DFT results

| Crystal | Symmetry | Case | Method | Remark | Result | experiment |
|---|---|---|---|---|---|---|
| NbMo3O8 | Cmmm | - | PBEsol | - | density ρ 6.359 g/cm^3; nearest-neighbor distance averaged over all atoms 1.981 angstrom; a-axis lattice constant 6.921 angstrom; lattice parameter b 6.926 angstrom; lattice constant c 5.543 angstrom; mean bond length between the Mo site and its 6 nearest neighbours 2.003 angstrom | - |
| Pd5SiSn | R3m | at 12 GPa | PET-MAD-S 1.6 (machine-learned potential) | - | atomic volume 14.6 Å³ per atom | - |
| Mn3AlC | Pm-3m | - | LDA | - | calculated band gap E_g 0.00 eV | - |
| Hf2TiNiSi4 | Pm | +1.8% shear strain between [100] and [010] | r²SCAN | - | electronic density of states near the Fermi level (within about 0.2 eV) 0.518 states/eV per atom; energy relative to the unstrained structure 1.391 meV per atom; τ_shear 1.576 GPa | - |
| ScGaO3 | C2/m | +1.12% shear strain between [001] and [010] | PBEsol | doubtful | direction-averaged hole mass m_h (harmonic mean) 1.335 m₀ | - |
| 1T-ferrous chloride | P-3m1 | - | r²SCAN | - | net magnetization 0.00 μB per atom | FeCl2 (R-3m): saturation moment per atom = 1.467 μB (single crystal, in a saturating field, 4.2 K, saturation magnetisation above the metamagnetic transition) |
| ScV2N2Br | P-6m2 | +1.5% uniaxial strain along [1-100] | PBEsol | - | atomic volume 12.7 Å³ per atom | - |
| Zr3Ge3N8 | R3 | - | HSE06@PBE | - | calculated band gap E_g 3.34 eV | - |